Simulation summary

Compound; Space group; System; Method; Remark; Result; observed
Zn2Hg2BeTe5; R3m; -; r2SCAN; -; "cell parameter a 4.380 Å; c lattice constant 54.29 Å; calculated density 6.512 g/cc; mean nearest-neighbor separation 2.644 Å"; -
TaAs; I4_1md; at a pressure of 12 GPa; PBEsol; -; "cell parameter a 3.383 Å; c lattice constant 11.29 Å; calculated density 13.16 g/cc; mean nearest-neighbor separation 2.550 Å; d_min(Ta–first shell) 2.550 Å; distance from Ta to its farthest first-shell neighbor 2.561 Å"; TaAs (I41md) at ambient pressure: a = 3.436, c = 11.644 Å
Li2KRbSe2; P4mm; -; r2SCAN; -; "cell parameter a 4.553 Å; c lattice constant 7.403 Å; calculated density 3.207 g/cc; mean nearest-neighbor separation 2.896 Å"; -
Sn2Pb3SeTe4; I4mm; at a pressure of 1.5 GPa; r2SCAN; -; "cell parameter a 4.483 Å; c lattice constant 31.68 Å; calculated density 7.557 g/cc; mean nearest-neighbor separation 3.102 Å; d_min(Pb–first shell) 3.155 Å; distance from Pb to its farthest first-shell neighbor 3.279 Å"; -
InB3Sb2As2; Amm2; -; r2SCAN; -; "cell parameter a 3.653 Å; cell length b 7.759 Å; c lattice constant 11.00 Å; calculated density 5.757 g/cc; mean nearest-neighbor separation 2.243 Å; d_min(In–first shell) 2.503 Å"; -
AgAlTe2; I-42d; -; r2SCAN; -; "cell parameter a 6.369 Å; c lattice constant 12.10 Å; calculated density 5.278 g/cc; mean nearest-neighbor separation 2.675 Å; average distance d_avg from Ag to the 4 nearest atoms 2.796 Å"; a = 6.309, c = 11.85 Å (chalcopyrite, 298 K)
CrCo2S4; P-42m; -; rVV10; -; "cell parameter a 5.191 Å; c lattice constant 4.934 Å; calculated density 3.723 g/cc; mean nearest-neighbor separation 2.167 Å"; -
MgCaSrPAs; Cmc2_1; at a pressure of 1 GPa; HSE06; -; "cell parameter a 4.293 Å; cell length b 16.54 Å; c lattice constant 7.167 Å; calculated density 3.365 g/cc; mean nearest-neighbor separation 2.743 Å; d_min(Sr–first shell) 3.062 Å"; -
Pt6VTa; Cmmm; +0.8% (001) biaxial strain; r2SCAN; -; "cell parameter a 5.566 Å; cell length b 8.038 Å; c lattice constant 5.493 Å; calculated density 18.95 g/cc; mean nearest-neighbor separation 2.736 Å; d_min(Pt–first shell) 2.725 Å"; -
AgIn2; R-3m; -; PBEsol; -; "cell parameter a 3.271 Å; c lattice constant 21.46 Å; calculated density 8.454 g/cc; mean nearest-neighbor separation 2.941 Å"; -
Cu8PtNi; P4/m; +0.8% (001) biaxial strain; r2SCAN; -; "cell parameter a 5.736 Å; c lattice constant 3.593 Å; calculated density 10.71 g/cc; mean nearest-neighbor separation 2.510 Å; d_min(Pt–first shell) 2.593 Å; distance from Pt to its farthest first-shell neighbor 2.607 Å"; -
spinel V2MgO4; Fd-3m; -; r2SCAN; not the ground state; "cell parameter a 8.391 Å; calculated density 4.277 g/cc; mean nearest-neighbor separation 1.975 Å; d_min(O–first shell) 1.957 Å; distance from O to its farthest first-shell neighbor 2.020 Å"; a = 8.413 Å (spinel), density = 4.31 g/cm³ (magnesiocoulsonite, spinel, natural mineral)
IrLa2Ca; R3m; at a pressure of 2 GPa; r2SCAN; -; "cell parameter a 4.149 Å; c lattice constant 28.20 Å; calculated density 6.046 g/cc; mean nearest-neighbor separation 3.111 Å; d_min(Ir–first shell) 2.834 Å; distance from Ir to its farthest first-shell neighbor 2.845 Å"; -
AlBAsSb; Pmm2; -0.5% biaxial strain in the (001) plane; r2SCAN; -; "cell parameter a 3.791 Å; cell length b 3.840 Å; c lattice constant 5.687 Å; calculated density 4.704 g/cc; mean nearest-neighbor separation 2.293 Å; d_min(As–first shell) 2.217 Å"; -
CuAg2Pt3; P-3m1; -; r2SCAN; -; "cell parameter a 2.769 Å; c lattice constant 13.74 Å; calculated density 15.73 g/cc; mean nearest-neighbor separation 2.697 Å; d_min(Pt–first shell) 2.624 Å; distance from Pt to its farthest first-shell neighbor 2.886 Å"; -
SnPb3S4; C2/m; -1.5% (001) biaxial strain; r2SCAN; -; "cell parameter a 13.71 Å; cell length b 4.134 Å; c lattice constant 7.365 Å; calculated density 7.031 g/cc; mean nearest-neighbor separation 2.921 Å; d_min(Pb–first shell) 2.943 Å"; -
Al3InP4; Amm2; at a pressure of 6 GPa; r2SCAN; -; "cell parameter a 3.863 Å; cell length b 7.731 Å; c lattice constant 10.92 Å; calculated density 3.257 g/cc; mean nearest-neighbor separation 2.339 Å; d_min(In–first shell) 2.451 Å"; -
GaBP2; P3m1; -1.5% (0001) biaxial strain; HSE06; -; "cell parameter a 3.452 Å; c lattice constant 11.90 Å; calculated density 3.853 g/cc; mean nearest-neighbor separation 2.091 Å; d_min(P–first shell) 1.972 Å; distance from P to its farthest first-shell neighbor 2.347 Å"; -
CaC2-type YC2; -; +1% uniaxial strain parallel to [110]; r2SCAN; -; "cell parameter a 3.691 Å; c lattice constant 6.181 Å; calculated density 4.454 g/cc; mean nearest-neighbor separation 1.677 Å; d_min(Y–first shell) 2.444 Å; distance from Y to its farthest first-shell neighbor 2.704 Å"; unstrained YC2 (I4/mmm): a = 3.664, c = 6.169 Å (diffraction), density = 4.58 g/cm³ (X-ray density)
TiCu3; Pmmn; -1% uniaxial strain along [010]; r2SCAN; -; "cell parameter a 4.279 Å; cell length b 5.329 Å; c lattice constant 4.407 Å; calculated density 7.882 g/cc; mean nearest-neighbor separation 2.519 Å; d_min(Ti–first shell) 2.557 Å"; -
AuPtCa2P2; P-6m2; +1.5% (001) biaxial strain; r2SCAN; -; "cell parameter a 4.109 Å; c lattice constant 8.409 Å; calculated density 7.120 g/cc; mean nearest-neighbor separation 2.619 Å; d_min(Pt–first shell) 2.378 Å; distance from Pt to its farthest first-shell neighbor 2.394 Å"; -
rhombohedral InSe; -; -1% (0001) biaxial strain; r2SCAN+D3(BJ); -; "cell parameter a 3.983 Å; c lattice constant 25.50 Å; calculated density 5.512 g/cc; mean nearest-neighbor separation 2.635 Å; d_min(In–first shell) 2.635 Å; distance from In to its farthest first-shell neighbor 2.785 Å"; "unstrained InSe (rhombohedral, R3m): density = 5.53 g/cm³; unstrained InSe (γ, R3m): a = 4.001 Å (single crystal)"
ZnMg3O4; C2/m; -1.5% (100) biaxial strain; r2SCAN; -; "cell parameter a 9.944 Å; cell length b 2.939 Å; c lattice constant 5.085 Å; calculated density 4.589 g/cc; mean nearest-neighbor separation 2.082 Å; d_min(O–first shell) 2.074 Å"; -
AlGaN2; P4/nmm; at a pressure of 5 GPa; r2SCAN; -; "cell parameter a 2.903 Å; c lattice constant 8.234 Å; calculated density 5.967 g/cc; mean nearest-neighbor separation 2.014 Å; d_min(Al–first shell) 1.983 Å; distance from Al to its farthest first-shell neighbor 2.053 Å"; -